Relaxed structures from a DFT study of Ge on C's site in Si2CN4 (Aea2)

They can include metastable forms and reference structures, such as a clean host or a free molecule. Learned potentials proposed many of the starting structures, and made any amorphous part.

A periodic cell (C11GeN48Si24, charge -2), relaxed in DD-RSH-CAM with forces of up to 0.18 eV/Å left:
84
Lattice="10.9346 0 0 5.4673 -6.963 -7.2743 5.4673 6.963 -7.2743" pbc="T T T"
C 16.389 0.023 -14.369
Ge 10.751 0.086 -13.05
N 13.874 -1.149 -11.907
C 13.738 0.038 -11.906
N 13.624 1.224 -11.857
C 18.984 0.012 -11.789
N 18.734 1.185 -11.826
N 19.166 -1.159 -11.689
Si 7.719 -4.067 -9.788
Si 13.178 -4.142 -9.703
Si 10.44 -2.817 -9.725
Si 15.93 -2.798 -9.691
Si 11.452 2.814 -9.731
Si 16.931 2.884 -9.686
Si 14.187 4.147 -9.669
Si 8.743 4.19 -9.723
N 10.812 -1.174 -9.48
N 16.191 -1.122 -9.473
C 10.913 0.013 -9.532
C 16.39 0.053 -9.495
N 11.011 1.203 -9.503
N 16.576 1.234 -9.474
N 17.171 -3.718 -8.965
N 14.415 -3.215 -8.951
N 12.962 3.142 -8.965
N 7.518 3.241 -8.953
N 10.248 3.799 -8.963
N 11.679 -3.742 -8.938
N 8.954 -3.188 -8.945
N 15.708 3.822 -8.915
Si 6.036 -4.314 -7.309
Si 11.482 -4.123 -7.275
Si 14.26 -2.891 -7.27
Si 8.749 -2.819 -7.288
N 13.073 0.952 -7.256
Si 13.047 2.648 -7.306
Si 7.696 2.829 -7.292
Si 10.407 4.162 -7.289
N 5.71 -5.907 -7.193
Si 15.758 4.015 -7.185
N 11.075 -5.758 -7.086
N 8.413 -1.166 -7.075
C 13.503 -0.15 -7.147
C 8.27 0.015 -7.12
N 8.134 1.2 -7.128
N 10.763 5.805 -7.064
N 13.911 -1.26 -7.006
N 7.543 -3.753 -6.521
N 12.992 -3.8 -6.512
N 10.269 -3.158 -6.512
N 15.757 -3.241 -6.538
N 6.198 3.126 -6.534
N 11.603 3.198 -6.54
N 14.347 3.296 -6.501
N 8.901 3.803 -6.526
N 15.502 5.392 -6.287
Si 14.422 4.355 -5.086
Si 7.709 -4.122 -4.864
Si 4.961 -2.841 -4.892
Si 13.119 -4.135 -4.829
Si 10.404 -2.74 -4.845
Si 6.042 2.803 -4.849
Si 11.553 2.906 -4.839
Si 8.768 4.171 -4.85
N 10.713 -1.091 -4.659
N 5.285 -1.192 -4.649
C 5.521 -0.023 -4.649
C 10.949 0.083 -4.647
N 5.765 1.143 -4.604
N 11.176 1.248 -4.604
N 6.194 -3.757 -4.11
N 11.637 -3.659 -4.072
N 3.456 -3.216 -4.106
N 8.911 -3.15 -4.079
N 7.559 3.199 -4.099
N 13.044 3.31 -4.15
N 4.824 3.731 -4.085
N 10.277 3.822 -4.099
N 2.929 -1.138 -2.255
C 2.769 0.052 -2.302
N 2.632 1.23 -2.328
N 8.3 -1.192 -2.175
C 8.178 -0.006 -2.202
N 8.02 1.175 -2.206

A periodic cell (C11GeN48Si24, charge -3, net moment 1 μB), relaxed in DD-RSH-CAM with forces of up to 0.13 eV/Å left:
84
Lattice="10.9346 0 0 5.4673 -6.963 -7.2743 5.4673 6.963 -7.2743" pbc="T T T"
C 16.366 0.029 -14.315
Ge 20.601 0.034 -14.275
C 19.21 0.076 -12.211
N 13.816 -1.187 -11.863
N 19.142 -1.124 -11.881
C 13.653 -0.003 -11.871
N 13.512 1.181 -11.819
N 18.888 1.218 -11.833
Si 7.697 -4.064 -9.752
Si 10.433 -2.823 -9.702
Si 15.902 -2.821 -9.664
Si 11.441 2.833 -9.701
Si 16.949 2.831 -9.687
Si 8.725 4.189 -9.684
Si 13.197 -4.283 -9.61
Si 14.178 4.216 -9.602
C 10.882 0.018 -9.518
C 16.436 0.005 -9.491
N 10.986 1.206 -9.546
N 16.649 1.178 -9.479
N 10.775 -1.168 -9.441
N 16.206 -1.161 -9.448
N 11.657 -3.763 -8.918
N 17.147 -3.734 -8.924
N 8.941 -3.198 -8.916
N 14.394 -3.193 -8.925
N 12.943 3.146 -8.937
N 7.517 3.22 -8.92
N 15.713 3.713 -8.908
N 10.227 3.797 -8.92
Si 5.966 -4.269 -7.256
Si 11.473 -4.124 -7.254
Si 8.724 -2.852 -7.253
Si 14.237 -2.846 -7.259
N 12.972 0.961 -7.252
Si 13.024 2.659 -7.285
Si 7.695 2.799 -7.258
Si 15.766 3.905 -7.198
Si 10.383 4.168 -7.245
C 13.45 -0.121 -7.138
C 8.256 -0.017 -7.092
N 8.158 1.171 -7.115
N 5.55 -5.82 -7.02
N 11.075 -5.757 -7.007
N 8.361 -1.203 -7.033
N 13.904 -1.211 -6.994
N 10.698 5.816 -7.026
N 7.513 -3.799 -6.491
N 12.976 -3.75 -6.501
N 10.242 -3.177 -6.481
N 15.735 -3.159 -6.504
N 6.197 3.057 -6.491
N 11.594 3.222 -6.502
N 14.353 3.229 -6.467
N 8.883 3.779 -6.48
N 15.556 5.339 -6.395
Si 14.419 4.376 -5.111
Si 7.68 -4.136 -4.816
Si 13.144 -4.139 -4.828
Si 4.941 -2.808 -4.847
Si 10.386 -2.767 -4.808
Si 6.041 2.798 -4.791
Si 11.544 2.903 -4.807
Si 8.733 4.128 -4.792
N 5.286 -1.178 -4.578
N 10.729 -1.115 -4.635
C 5.487 -0.004 -4.564
C 10.947 0.063 -4.627
N 11.173 1.231 -4.596
N 5.672 1.168 -4.513
N 6.165 -3.744 -4.08
N 11.64 -3.695 -4.066
N 3.435 -3.167 -4.073
N 13.027 3.311 -4.108
N 4.828 3.787 -4.085
N 10.258 3.799 -4.068
N 8.892 -3.162 -4.038
N 7.56 3.126 -4.035
N 2.593 1.224 -2.273
N 2.895 -1.142 -2.183
C 2.739 0.048 -2.243
N 8.375 -1.175 -2.018
N 8.036 1.117 -1.981
C 8.504 0.007 -1.525

A periodic cell (C11GeN48Si24, charge -4), relaxed in DD-RSH-CAM with forces of up to 0.16 eV/Å left:
84
Lattice="10.9346 0 0 5.4673 -6.963 -7.2743 5.4673 6.963 -7.2743" pbc="T T T"
C 16.361 0.034 -14.318
Ge 20.523 0.053 -14.156
C 19.357 0.094 -12.441
N 13.806 -1.193 -11.862
N 19.172 -1.085 -11.904
C 13.645 -0.009 -11.869
N 18.925 1.192 -11.888
N 13.504 1.176 -11.816
Si 7.677 -4.071 -9.749
Si 10.422 -2.824 -9.71
Si 15.9 -2.825 -9.661
Si 11.441 2.835 -9.696
Si 16.958 2.815 -9.703
Si 8.72 4.181 -9.687
Si 13.198 -4.299 -9.594
Si 14.184 4.233 -9.598
N 16.2 -1.165 -9.454
C 10.878 0.017 -9.513
C 16.44 -0.002 -9.492
N 10.994 1.204 -9.542
N 16.648 1.171 -9.462
N 10.772 -1.169 -9.427
N 11.647 -3.765 -8.927
N 17.137 -3.729 -8.908
N 8.934 -3.21 -8.916
N 14.385 -3.177 -8.927
N 7.518 3.21 -8.918
N 12.942 3.158 -8.937
N 15.722 3.701 -8.924
N 10.223 3.793 -8.915
Si 11.478 -4.117 -7.261
Si 8.717 -2.867 -7.255
Si 14.231 -2.829 -7.26
Si 13.027 2.687 -7.278
Si 7.696 2.79 -7.258
Si 5.94 -4.278 -7.241
N 12.973 0.985 -7.248
Si 15.781 3.9 -7.217
Si 10.379 4.171 -7.241
C 13.454 -0.097 -7.14
C 8.261 -0.026 -7.096
N 8.17 1.163 -7.115
N 5.498 -5.797 -6.992
N 11.072 -5.753 -7.017
N 8.361 -1.212 -7.037
N 13.911 -1.185 -7.003
N 10.679 5.823 -7.03
N 7.505 -3.802 -6.488
N 12.965 -3.717 -6.509
N 10.234 -3.188 -6.484
N 15.731 -3.123 -6.502
N 6.199 3.035 -6.493
N 11.589 3.23 -6.498
N 14.362 3.255 -6.475
N 8.879 3.774 -6.477
N 15.617 5.336 -6.424
Si 14.483 4.471 -5.161
Si 13.165 -4.197 -4.844
Si 7.674 -4.135 -4.815
Si 4.928 -2.808 -4.839
Si 10.393 -2.787 -4.809
Si 6.04 2.797 -4.788
Si 11.542 2.897 -4.801
Si 8.729 4.117 -4.786
N 5.282 -1.178 -4.55
N 10.729 -1.132 -4.645
C 10.928 0.05 -4.643
N 11.133 1.221 -4.623
C 5.481 -0.004 -4.545
N 5.663 1.169 -4.502
N 6.162 -3.742 -4.075
N 11.646 -3.714 -4.077
N 3.426 -3.163 -4.07
N 13.009 3.268 -4.095
N 4.84 3.801 -4.094
N 10.251 3.792 -4.065
N 8.891 -3.167 -4.038
N 7.562 3.11 -4.032
N 2.885 -1.153 -2.163
C 2.725 0.038 -2.217
N 2.577 1.213 -2.239
N 8.392 -1.161 -2.01
N 8.048 1.121 -1.924
C 8.529 0.004 -1.443

A periodic cell (C11GeN48Si24, charge +1, net moment 1 μB), relaxed in DD-RSH-CAM with forces of up to 0.15 eV/Å left:
84
Lattice="10.9346 0 0 5.4673 -6.963 -7.2743 5.4673 6.963 -7.2743" pbc="T T T"
C 16.395 0.005 -14.352
N 19.316 -1.189 -11.951
N 13.875 -1.13 -11.888
C 13.707 0.048 -11.885
C 19.14 -0.01 -11.943
N 18.97 1.172 -11.923
N 13.555 1.234 -11.83
Si 7.667 -4.139 -9.694
Si 13.101 -4.029 -9.683
Si 10.385 -2.777 -9.684
Si 15.844 -2.787 -9.705
Si 16.985 2.772 -9.686
Si 11.472 2.858 -9.673
Si 8.724 4.149 -9.667
Si 14.295 4.141 -9.625
N 16.095 -1.156 -9.452
N 10.691 -1.126 -9.475
C 10.953 0.039 -9.477
C 16.421 -0.013 -9.487
N 16.746 1.129 -9.478
N 11.219 1.204 -9.439
N 11.623 -3.706 -8.908
N 17.113 -3.672 -8.948
N 8.902 -3.224 -8.921
N 14.366 -3.21 -8.907
N 7.517 3.194 -8.897
N 12.958 3.365 -8.905
N 15.724 3.625 -8.887
N 10.231 3.775 -8.919
N 16.054 -5.567 -7.601
Si 5.931 -4.062 -7.301
Si 8.704 -2.869 -7.251
Si 13.115 2.834 -7.258
Si 10.385 4.156 -7.251
Si 11.452 -4.138 -7.246
Si 14.173 -2.794 -7.239
N 13.42 1.183 -7.165
Si 7.718 2.731 -7.244
Si 15.938 3.911 -7.187
N 11.146 -5.786 -7.092
N 13.801 -1.166 -7.055
C 8.279 -0.058 -7.073
C 13.616 0.01 -7.126
N 8.225 1.13 -7.101
N 8.345 -1.247 -6.999
N 10.728 5.795 -7.037
N 5.582 5.465 -6.87
N 7.455 -3.827 -6.503
N 12.955 -3.753 -6.493
N 10.202 -3.239 -6.47
N 15.685 -3.138 -6.472
N 6.183 2.896 -6.473
N 11.624 3.223 -6.495
N 14.385 3.67 -6.478
N 8.882 3.764 -6.497
Si 13.137 -4.151 -4.831
Si 7.665 -4.119 -4.808
Si 4.923 -2.799 -4.802
Si 10.412 -2.797 -4.823
Si 6.004 2.757 -4.778
Si 11.454 2.839 -4.832
Si 14.208 4.128 -4.838
Si 8.72 4.189 -4.849
N 10.799 -1.166 -4.628
C 10.954 0.017 -4.649
N 11.101 1.198 -4.601
N 5.286 -1.179 -4.533
C 5.482 -0.008 -4.474
N 5.691 1.16 -4.346
N 6.158 -3.753 -4.068
N 11.629 -3.768 -4.07
N 3.421 -3.202 -4.06
N 12.965 3.201 -4.08
N 7.497 3.25 -4.064
N 4.774 3.758 -4.072
N 10.218 3.784 -4.086
N 8.876 -3.083 -4.04
N 7.942 1.193 -2.276
N 2.928 -1.164 -2.197
C 2.694 0.003 -2.2
N 2.42 1.167 -2.155
C 8.396 0.139 -2.136
N 9.026 -0.925 -1.85
Ge 10.41 -0.318 -0.582

A periodic cell (C11GeN48Si24, charge +2), relaxed in DD-RSH-CAM with forces of up to 0.10 eV/Å left:
84
Lattice="10.9346 0 0 5.4673 -6.963 -7.2743 5.4673 6.963 -7.2743" pbc="T T T"
C 16.365 0.055 -14.297
Ge 10.799 -0.459 -13.391
N 20.075 -0.925 -12.425
C 19.446 0.151 -12.171
N 18.968 1.185 -11.97
N 13.794 -1.163 -11.848
C 13.661 0.028 -11.835
N 13.472 1.203 -11.791
Si 7.662 -4.093 -9.672
Si 16.941 2.732 -9.741
Si 11.387 2.863 -9.694
Si 14.126 4.138 -9.711
Si 8.686 4.213 -9.691
Si 13.119 -4.168 -9.644
Si 15.873 -2.888 -9.638
Si 10.377 -2.78 -9.631
N 10.708 -1.137 -9.483
C 16.484 -0.087 -9.492
C 10.869 0.046 -9.482
N 16.715 1.086 -9.528
N 11.015 1.227 -9.477
N 16.278 -1.256 -9.422
N 15.611 3.557 -9.004
N 17.069 -3.889 -8.89
N 11.603 -3.75 -8.915
N 14.355 -3.239 -8.912
N 8.862 -3.134 -8.898
N 7.463 3.23 -8.934
N 12.892 3.22 -8.937
N 10.178 3.82 -8.918
Si 15.709 3.85 -7.392
Si 14.197 -2.823 -7.265
Si 13.013 2.761 -7.292
Si 7.733 2.86 -7.286
Si 10.376 4.214 -7.256
Si 5.956 -4.304 -7.193
Si 11.41 -4.1 -7.241
Si 8.663 -2.782 -7.228
N 13.866 -1.183 -7.059
C 13.622 -0.022 -7.094
N 13.385 1.148 -7.09
N 11.076 -5.732 -6.982
N 8.279 -1.126 -7.003
C 8.07 0.042 -7.015
N 7.841 1.225 -6.988
N 10.734 5.836 -7.007
N 5.574 -5.93 -6.807
N 5.94 4.935 -6.806
N 7.473 -3.794 -6.493
N 12.935 -3.729 -6.511
N 15.681 -3.239 -6.504
N 10.197 -3.12 -6.5
N 11.577 3.232 -6.5
N 14.299 3.669 -6.522
N 8.884 3.812 -6.477
N 6.194 3.442 -6.425
Si 13.099 -4.039 -4.86
Si 4.917 -2.796 -4.862
Si 14.261 4.155 -4.879
Si 7.643 -4.127 -4.824
Si 10.371 -2.745 -4.833
C 5.416 0.041 -4.757
N 5.593 1.229 -4.819
Si 11.462 2.876 -4.825
Si 8.727 4.167 -4.792
N 5.231 -1.128 -4.689
Si 5.999 2.833 -4.729
N 10.759 -1.119 -4.579
C 11.008 0.05 -4.597
N 11.269 1.216 -4.576
N 11.6 -3.756 -4.103
N 6.134 -3.719 -4.075
N 3.41 -3.176 -4.08
N 8.852 -3.13 -4.101
N 12.949 3.436 -4.06
N 7.5 3.198 -4.039
N 4.766 3.791 -4.045
N 10.216 3.759 -4.049
N 2.652 1.251 -2.361
C 2.752 0.065 -2.305
N 2.87 -1.12 -2.231
N 7.951 1.134 -2.185
C 8.221 -0.023 -2.141
N 8.503 -1.187 -2.039

A periodic cell (C11GeN48Si24, charge +2), relaxed in HSE06 with forces of up to 0.14 eV/Å left:
84
Lattice="10.9346 0 0 5.4673 -6.963 -7.2743 5.4673 6.963 -7.2743" pbc="T T T"
C 16.355 0.059 -14.267
Ge 10.837 -0.461 -13.352
N 20.069 -0.933 -12.402
C 19.431 0.137 -12.142
N 18.951 1.18 -11.929
N 13.74 -1.177 -11.831
C 13.657 0.026 -11.811
N 13.512 1.215 -11.754
Si 16.943 2.723 -9.75
Si 13.115 -4.176 -9.652
Si 7.661 -4.086 -9.693
Si 11.383 2.866 -9.702
Si 14.128 4.14 -9.723
Si 8.684 4.221 -9.705
Si 15.873 -2.902 -9.648
Si 10.376 -2.777 -9.63
N 10.75 -1.143 -9.456
C 16.497 -0.105 -9.472
C 10.868 0.051 -9.457
N 16.715 1.077 -9.514
N 16.308 -1.284 -9.388
N 10.97 1.245 -9.445
N 7.476 3.212 -8.956
N 12.899 3.205 -8.96
N 15.618 3.563 -9.023
N 17.057 -3.933 -8.912
N 11.59 -3.776 -8.932
N 14.344 -3.225 -8.931
N 8.843 -3.104 -8.915
N 10.19 3.856 -8.941
Si 15.71 3.883 -7.412
Si 14.197 -2.835 -7.274
Si 13.022 2.765 -7.307
Si 7.735 2.864 -7.298
Si 10.381 4.216 -7.268
Si 5.961 -4.32 -7.208
Si 11.4 -4.097 -7.248
Si 8.656 -2.781 -7.236
C 13.635 -0.025 -7.072
N 13.414 1.157 -7.071
N 13.867 -1.196 -7.027
N 8.245 -1.138 -6.977
C 8.047 0.04 -6.992
N 7.827 1.232 -6.959
N 10.764 5.827 -6.971
N 11.027 -5.716 -6.948
N 5.568 -5.952 -6.842
N 5.979 4.956 -6.842
N 7.487 -3.832 -6.51
N 12.937 -3.754 -6.528
N 15.69 -3.244 -6.524
N 10.203 -3.087 -6.514
N 11.572 3.21 -6.519
N 14.294 3.706 -6.539
N 8.882 3.826 -6.492
N 6.195 3.448 -6.445
Si 13.091 -4.053 -4.87
Si 4.919 -2.808 -4.876
Si 14.257 4.185 -4.887
Si 7.648 -4.131 -4.831
Si 10.374 -2.733 -4.839
C 5.404 0.036 -4.765
N 5.548 1.235 -4.842
Si 11.463 2.891 -4.835
Si 8.711 4.163 -4.801
N 5.249 -1.143 -4.681
Si 5.986 2.835 -4.748
C 11.024 0.06 -4.571
N 10.787 -1.119 -4.548
N 11.279 1.235 -4.546
N 11.586 -3.774 -4.119
N 6.127 -3.747 -4.093
N 3.402 -3.172 -4.099
N 8.839 -3.097 -4.123
N 7.499 3.162 -4.056
N 12.941 3.469 -4.071
N 4.768 3.812 -4.051
N 10.213 3.782 -4.067
N 2.713 1.272 -2.391
C 2.763 0.076 -2.317
N 2.832 -1.119 -2.221
N 7.959 1.132 -2.162
C 8.233 -0.031 -2.106
N 8.521 -1.199 -1.985

A periodic cell (C11GeN48Si24, charge +2), relaxed in DD-RSH-CAM with forces of up to 0.11 eV/Å left:
84
Lattice="10.9346 0 0 5.4673 -6.963 -7.2743 5.4673 6.963 -7.2743" pbc="T T T"
C 16.378 0.022 -14.305
Ge 10.315 -0.285 -13.63
N 19.944 -0.834 -12.437
C 19.32 0.221 -12.081
N 13.818 -1.183 -11.881
C 13.646 -0.003 -11.877
N 18.858 1.251 -11.862
N 13.434 1.172 -11.841
Si 13.134 -4.178 -9.664
Si 7.676 -4.103 -9.683
Si 10.414 -2.804 -9.662
Si 15.852 -2.84 -9.678
Si 11.416 2.842 -9.678
Si 16.947 2.76 -9.722
Si 14.186 4.128 -9.667
Si 8.692 4.189 -9.653
N 16.736 1.099 -9.61
N 10.716 -1.155 -9.503
C 16.457 -0.055 -9.534
C 10.9 0.024 -9.478
N 16.201 -1.213 -9.432
N 11.065 1.203 -9.447
N 11.631 -3.761 -8.915
N 17.09 -3.783 -8.909
N 8.904 -3.186 -8.92
N 14.364 -3.238 -8.911
N 7.479 3.199 -8.922
N 12.918 3.233 -8.932
N 15.651 3.556 -8.943
N 10.201 3.801 -8.919
Si 14.17 -2.789 -7.273
Si 7.719 2.76 -7.271
Si 13.077 2.803 -7.287
Si 15.9 3.833 -7.307
Si 10.375 4.176 -7.252
Si 5.968 -4.069 -7.235
Si 11.432 -4.131 -7.246
Si 8.709 -2.832 -7.25
N 5.706 5.405 -7.191
N 13.825 -1.166 -7.063
C 8.224 -0.039 -7.068
C 13.625 0.007 -7.093
N 8.145 1.148 -7.106
N 13.425 1.179 -7.082
N 11.129 -5.768 -6.998
N 8.303 -1.225 -6.992
N 10.714 5.811 -7.006
N 5.274 -5.647 -6.838
N 7.483 -3.81 -6.498
N 12.949 -3.733 -6.498
N 10.211 -3.181 -6.489
N 15.671 -3.153 -6.481
N 6.18 2.984 -6.478
N 11.621 3.244 -6.498
N 14.379 3.686 -6.521
N 8.879 3.764 -6.491
Si 14.289 4.065 -4.884
Si 7.639 -4.149 -4.81
Si 13.067 -3.964 -4.83
Si 4.915 -2.795 -4.803
Si 10.345 -2.739 -4.834
Si 6.033 2.745 -4.782
Si 11.47 2.869 -4.837
Si 8.721 4.142 -4.824
N 5.274 -1.181 -4.567
N 10.677 -1.096 -4.631
C 10.973 0.06 -4.627
N 11.279 1.214 -4.582
C 5.45 -0.008 -4.528
N 5.621 1.167 -4.436
N 6.12 -3.775 -4.078
N 11.587 -3.683 -4.076
N 3.403 -3.164 -4.056
N 8.847 -3.152 -4.075
N 7.518 3.173 -4.055
N 12.966 3.401 -4.067
N 4.813 3.786 -4.085
N 10.226 3.766 -4.071
C 2.716 0.039 -2.266
N 2.565 1.222 -2.314
N 2.866 -1.14 -2.187
N 7.983 1.127 -2.177
C 8.272 -0.025 -2.129
N 8.595 -1.177 -1.995

A periodic cell (C11GeN48Si24, charge +2, net moment 2 μB), relaxed in DD-RSH-CAM with forces of up to 0.11 eV/Å left:
84
Lattice="10.9346 0 0 5.4673 -6.963 -7.2743 5.4673 6.963 -7.2743" pbc="T T T"
C 16.378 0.022 -14.304
Ge 10.297 -0.281 -13.647
N 19.938 -0.834 -12.447
C 19.316 0.22 -12.085
N 13.812 -1.183 -11.88
C 13.645 -0.002 -11.879
N 18.854 1.25 -11.859
N 13.44 1.174 -11.846
Si 13.136 -4.178 -9.663
Si 7.676 -4.105 -9.683
Si 10.416 -2.806 -9.661
Si 15.852 -2.84 -9.677
Si 11.414 2.839 -9.677
Si 16.945 2.76 -9.722
Si 14.183 4.13 -9.668
Si 8.69 4.187 -9.652
N 16.733 1.099 -9.608
N 10.716 -1.157 -9.502
C 16.454 -0.055 -9.532
C 10.901 0.022 -9.479
N 16.2 -1.214 -9.431
N 11.067 1.2 -9.448
N 11.633 -3.761 -8.914
N 17.091 -3.786 -8.91
N 8.904 -3.189 -8.92
N 14.364 -3.238 -8.908
N 7.478 3.198 -8.92
N 12.916 3.234 -8.932
N 15.645 3.554 -8.946
N 10.199 3.798 -8.919
Si 14.169 -2.787 -7.271
Si 7.72 2.757 -7.268
Si 13.078 2.803 -7.288
Si 15.901 3.835 -7.308
Si 10.375 4.178 -7.253
Si 5.977 -4.062 -7.234
Si 11.435 -4.135 -7.246
Si 8.718 -2.831 -7.25
N 5.663 5.426 -7.245
N 13.822 -1.165 -7.06
C 8.23 -0.04 -7.069
C 13.622 0.007 -7.09
N 8.152 1.147 -7.105
N 13.422 1.179 -7.079
N 11.132 -5.77 -6.996
N 8.31 -1.225 -6.996
N 10.712 5.811 -7.007
N 5.318 -5.641 -6.781
N 7.492 -3.809 -6.498
N 12.951 -3.736 -6.499
N 10.217 -3.183 -6.488
N 15.672 -3.153 -6.483
N 6.184 2.987 -6.48
N 11.622 3.245 -6.5
N 14.379 3.686 -6.522
N 8.88 3.765 -6.491
Si 14.29 4.063 -4.885
Si 7.643 -4.149 -4.811
Si 13.07 -3.97 -4.83
Si 4.916 -2.797 -4.803
Si 10.346 -2.74 -4.833
Si 6.034 2.744 -4.785
Si 11.468 2.872 -4.838
Si 8.719 4.143 -4.824
N 5.275 -1.182 -4.568
N 10.681 -1.096 -4.633
C 10.969 0.062 -4.628
N 11.269 1.218 -4.582
C 5.453 -0.01 -4.528
N 5.624 1.165 -4.434
N 6.123 -3.775 -4.075
N 11.591 -3.682 -4.076
N 3.407 -3.166 -4.055
N 8.847 -3.149 -4.076
N 7.516 3.173 -4.054
N 12.966 3.401 -4.067
N 4.812 3.782 -4.084
N 10.224 3.766 -4.07
C 2.712 0.038 -2.262
N 2.557 1.22 -2.306
N 2.868 -1.141 -2.188
N 7.987 1.129 -2.175
C 8.27 -0.025 -2.129
N 8.587 -1.179 -1.996
